Simulation summary

r2SCAN gives ordered Sn₀.₆₂₅Si₀.₃₇₅ [Cm] (+2.25% shear strain between [010] and [001]) an E_strained − E_unstrained of 1.690 meV atom⁻¹ and a shear stress of 0.835 GPa. non-SCC DFTB (tight binding) predicts that silica [P6₃22] (-1.2% biaxial strain in the (10-10) plane) has a mean atomic volume of 14 Å³/atom. When unstrained SiO2 (P3221) is measured, the volume is 12.55 Å³/atom (diffraction). r2SCAN+rVV10 gives Pb5C4Ge [P3m1] a density of states N(E) averaged over approximately EF ± 0.2 eV of 0.212 states/eV per atom. HSE06@PBE gives GaBP₂ [R3m] (+1.6% biaxial strain in the (0001) plane, other dimensions held) a computed smallest valence-to-conduction band gap at the same k-point of 1.832 eV. rev-vdW-DF2 predicts that Be₂BVO₆ [R3] (remark: doubtful: it includes the strain energy of another functional's geometry) has a formation enthalpy of -2.5 eV/atom. MACE-MPA-0 (machine-learned potential) predicts that SnGeO4 [Cmmm] (+5.4% shear strain between [001] and [010]) (remark: without LO-TO splitting) has a highest Γ-point phonon frequency of 735 cm^-1. PBEsol gives Mo₂WTaAs₄ [P6̄m2] a mean atomic volume of 20 Å³/atom. TPSS gives PbSiGe2 [P3m1] a DOS at the Fermi level of 0.218 states/eV per atom and an average vF of 4.305 10⁵ m/s. PET-OMat-S+D3(BJ) (machine-learned potential) predicts that InGaTe2 [P-3m1] has a mean atomic volume of 33 Å³/atom. LDA gives PbLiSi [P6₃/mmc] (on the lattice of LiPbGe) (remark: doubtful) a density of states N(E) averaged over approximately EF ± 0.2 eV of 0.424 states/eV per atom. PBEsol predicts that TiMoCSn [Pmm2] (at 1.5 GPa) has a unit-cell parameter a of 2.999 Å, a b of 3.050 Å, a c of 7.459 Å, a ρ of 6.683 g/cm3, a mean nearest-neighbour distance of 2.198 Å and a d_min(Mo–first shell) of 1.963 Å. MACE-MPA-0 (machine-learned potential) gives SnPbSr₂O₆ [P4/mmm] a formation enthalpy of -2.0 eV/atom.